Calculations on orthorhombic ordered Sc₀.₂₅Ga₀.₅In₀.₂₅N (Pmm2) with HSE yield a ρ of 5.628 g/cm³, a mean nearest-neighbour (NN) spacing of 2.009 Å, a unit-cell parameter a of 3.328 Å, a lattice parameter b of 6.611 Å, a unit cell dimension c of 4.764 Å and an average distance from the In site to its 4 nearest neighbors of 2.138 Å.
When C18H4F4N4S4 (P-1) at ambient pressure is measured, the volume is 12.15 Å³/atom (93 K, diffraction). With r2SCAN+D3(BJ), we obtain for triclinic C₁₈H₄F₄N₄S₄ (P1̄) (at 2 GPa) a volume per atom of 11 Å³ per atom.
With DD-r2SCANH, we obtain for monoclinic C₁₂H₈AgN₅O₃ (C2) (at 1.5 GPa) a calculated bandgap energy of 4.8 eV.
With HSE, we obtain for Li3LuAs2 (P-3m1) a volume per atom of 17 Å³ per atom.
Calculations on O1-nickel dioxide (P3̄m1) (+3% uniaxial strain along [0001]) with rVV10 (remark: doubtful: it relaxed to a cell whose proportions differ from the given one's by over 8%) yield a calculated smallest valence-to-conduction band gap at the same k-point of 1.003 eV.
Calculations on orthorhombic Ru₂V₂CN₃ (Cmmm) with MVS yield an average DOS within approximately ±0.2 eV of the Fermi level of 0.806 states/eV per atom.
Calculations on rhombohedral MgTi₃Fe₄ (R3̄m) with PBEsol+SOC yield a net spin moment of 0.2 μB/atom.
With r2SCAN+SOC, we obtain for monoclinic La₄GeAsTe₂ (P2/m) (+1% biaxial strain in the (010) plane) an average DOS within approximately ±0.2 eV of the Fermi level of 0.333 states/eV per atom.
Calculations on rhombohedral V₆NO (R3̄) with vdW-DF-cx (remark: doubtful: it includes the strain energy of another functional's geometry) yield an E_f of -1.0 eV atom⁻¹.
With TPSSh, we obtain for trigonal Cd₅BeSe₄Te₂ (P3m1) a calculated bandgap energy of 0.9 eV.
Calculations on trigonal NaCuCdS₂ (P3m1) (at 3 GPa) with HSE (remark: doubtful) yield a hole conductivity effective mass (directional harmonic mean) of 0.419 m0.
Calculations on NbW3SSe7 (P3m1) (at 3 GPa) with optB88-vdW yield an average DOS within approximately ±0.4 eV of the Fermi level of 0.225 states/eV per atom.
With HISS, we obtain for tetragonal RaCrS₂ (P4/nmm) (+4.5% biaxial strain in the (001) plane) a maximum atom-resolved spin moment of 3.496 Bohr magnetons.
With r²SCAN, we obtain for In2AlAs3 (I4/mmm) a ρ of 6.201 g/cm³, a mean nearest-neighbour (NN) spacing of 2.709 Å, a unit-cell parameter a of 3.927 Å, a unit cell dimension c of 16.72 Å and an average distance from the Al site to its 6 nearest neighbors of 2.730 Å.
Calculations on C4H4N6S2 (C2/c) (at 2 GPa) with r2SCAN+rVV10 yield an electron effective mass m* of 3.97 m0.
Calculations on trigonal NbW₃Se₇Te (P3m1) (-1.5% uniaxial strain along [1-100]) with rVV10 yield an average DOS within approximately ±0.4 eV of the Fermi level of 0.287 states/eV per atom, an E_strained − E_unstrained of 1.806 meV atom⁻¹ and a uniaxial stress (+ tensile, − compressive) of -1.645 GPa.